According to PBEsol, TaMoRuCo4Rh (Amm2, No. 38) (+1.5% strain applied along the [100] axis) has a V/N of 12.4 Å^3/atom.
According to LDA, MgHg5S2Te4 (P3m1, No. 156) has a V/N of 30.3 Å^3/atom.
According to PBEsol, MnNi4Au (P-1, No. 2) (remark: not the ground state) has a V/N of 11.8 Å^3/atom.
At the PET-OMat-S (machine-learned potential) level, PtPd2Au (P4/mmm, No. 123) (biaxially strained by +1% in the (001) plane) shows a V/N of 16.0 Å^3/atom.
At the vdW-DF2 level, Mo2VSe2Te4 (P3m1) (-1% biaxial strain in the (0001) plane) shows a V/N of 27.7 Å^3/atom.
According to PBEsol, LuVPO (Pmma, No. 51) (biaxially strained by +2% in the (100) plane) has a V/N of 16.6 Å^3/atom.
At the r2SCAN+rVV10 level, TiMo2TaS8 (P-6m2) shows a V/N of 18.8 Å^3/atom.
According to PET-MAD-S 1.6 (machine-learned potential), SrCuSF (P4/nmm, No. 129) has a V/N of 16.8 Å^3/atom. As measured, it has a volume of 16.94 Å³/atom (diffraction).
According to PBEsol, BeGa2Te4 (I-4, No. 82) has a V/N of 27.8 Å^3/atom.
According to PET-OMat-S+D3(BJ) (machine-learned potential), ZrTeBrI (R3m) has a V/N of 31.2 Å^3/atom.
According to PBEsol, MnFeSn (Pnma, No. 62) has a V/N of 14.5 Å^3/atom.
At the HSE06 level, RbKBa2P2 (P-4m2) shows a V/N of 38.1 Å^3/atom.
At the vdW-DF-cx level, PdSBr (C2/m, No. 12) (biaxially strained by +3% in the (001) plane) shows a V/N of 22.6 Å^3/atom.
According to PBEsol, Al2SSe2 (I41md, No. 109) has a V/N of 26.8 Å^3/atom.
At the r2SCAN level, Ag4In3 (I4/mmm) (at 20 GPa) shows a V/N of 16.9 Å^3/atom.
According to CHGNet 0.3.0 (machine-learned potential), Pt5Cu7 (Cm) (-3% biaxial strain in the (001) plane) has a V/N of 13.4 Å^3/atom.
At the r2SCAN level, ordered YAs0.5Sb0.5 (P3m1, No. 156) shows a V/N of 27.7 Å^3/atom.
At the PBE+U level, CoRuCrO4 (Imma) shows a V/N of 10.9 Å^3/atom.
At the r2SCAN level, CsRb2MnO4 (I-42m, No. 121) (under 1.5 GPa pressure) shows a V/N of 20.7 Å^3/atom.
According to PET-OMat-S (machine-learned potential), TiPtNi2Si4 (Pm, No. 6) (-1% strain applied along the [001] axis) has a V/N of 13.8 Å^3/atom.
According to PBEsol, Sr2NiO3Br (P4/nmm, No. 129) has a V/N of 16.2 Å^3/atom.
According to PET-MAD-S 1.6 (machine-learned potential), InAl2 (P-3m1) (-3% biaxial strain in the (0001) plane) has a V/N of 18.7 Å^3/atom.
At the GFN1-xTB (tight binding) level, ordered In0.4Ga0.6N (R3m, No. 160) (+1% strain applied along the [11-20] axis) shows a V/N of 14.5 Å^3/atom.
According to TM, TiPdNiAl (P-6m2) has a V/N of 14.3 Å^3/atom.